formula & symmetry & case & functional & remark & result & experiment \\
\hline
(101)-oriented rutile SnO2 surface & P42/mnm & film thickness 10.7 Å & r²SCAN & - & ionization energy 7.50 eV & SnO2 (rutile, P42/mnm): ionisation energy 8.5 eV \\
(010)-oriented Sc2CoSi2 surface & C2/m & film thickness 3.9 Å & GGA-PBEsol & - & work function 3.92 eV & - \\
Bi2SbTe & R-3m & - & optB86b-vdW & - & calculated band gap 0.00 eV & - \\
(11-20)-oriented MoPd3 surface & R-3m & film thickness 8.2 Å & vdW-DF-cx & doubtful: it includes the strain energy of another functional's geometry & surface energy 2.40 J/m2 & - \\